YBa2Au3O6 (space group P4/mmm) | PBEsol | N(E) within ~0.4 eV of EF 0.087 states/eV per atom
BiSb3Se3 (space group R-3m), fixed BiSb3Te3 cell | r²SCAN+D3(BJ) | N(E) within ~0.4 eV of EF 0.119 states/eV per atom
LaPt2Ge2 (space group I4/mmm) | PBEsol | N(E) within ~0.4 eV of EF 0.645 states/eV per atom
CaAuAl (space group Pnma) | rMS-RPBEl | N(E) within ~0.4 eV of EF 0.427 states/eV per atom
InAlWS6 (space group P-31c) | r2SCAN | N(E) within ~0.4 eV of EF 0.222 states/eV per atom
Pb3CdS4 (space group I4/mmm) | r2SCAN | N(E) within ~0.4 eV of EF 0.029 states/eV per atom | ΔE vs. P4/mmm order 6.773 meV/atom
MnFeCo2Pt6 (space group P21/m) | PBEsol (remark: not the ground state) | N(E) within ~0.4 eV of EF 1.006 states/eV per atom | spin polarisation of the electronic states near the Fermi level -23.11 % | maximum site-projected spin moment 3.636 Bohr magnetons
Sn3SSe3Te2 (space group P3m1), ordering with P3m1 symmetry, 25% of pairs unlike | LDA | N(E) within ~0.4 eV of EF 0.304 states/eV per atom
UIr (space group P21/c), uniaxial strain ∥ [010]: +3% | HSE06 | N(E) within ~0.4 eV of EF 0.596 states/eV per atom | spin polarisation of the electronic states near the Fermi level 21.99 % | maximum site-projected spin moment 1.855 Bohr magnetons [measured: unstrained UIr (P21/c): ordered moment = 0.6 μB (for U)]
CaMg2Hf9P3 (space group P-3m1) | PBEsol | N(E) within ~0.4 eV of EF 0.673 states/eV per atom
Au5NiAs (space group P4/mmm) | r²SCAN+rVV10 | N(E) within ~0.4 eV of EF 0.647 states/eV per atom
BiSb3S3 (space group R-3m) | r²SCAN+D3(BJ) | N(E) within ~0.4 eV of EF 0.085 states/eV per atom
NiCu8In5 (space group Amm2) | r2SCAN | N(E) within ~0.4 eV of EF 0.276 states/eV per atom
Hf3Co2Ni2Si5 (space group Pmm2) | HSE06 | N(E) within ~0.4 eV of EF 0.355 states/eV per atom
Ti4Ru2NiAl9 (space group P4mm), uniaxial strain ∥ [001]: +3% | LDA | N(E) within ~0.4 eV of EF 0.710 states/eV per atom
VPtGa (space group Cmcm), uniaxial strain ∥ [010]: -1.5% | PBEsol | N(E) within ~0.4 eV of EF 0.886 states/eV per atom | maximum site-projected spin moment 1.253 Bohr magnetons | energy difference ΔE with respect to the unstrained lattice 2.347 meV/atom | axial stress under uniaxial loading (tensile positive) -3.410 GPa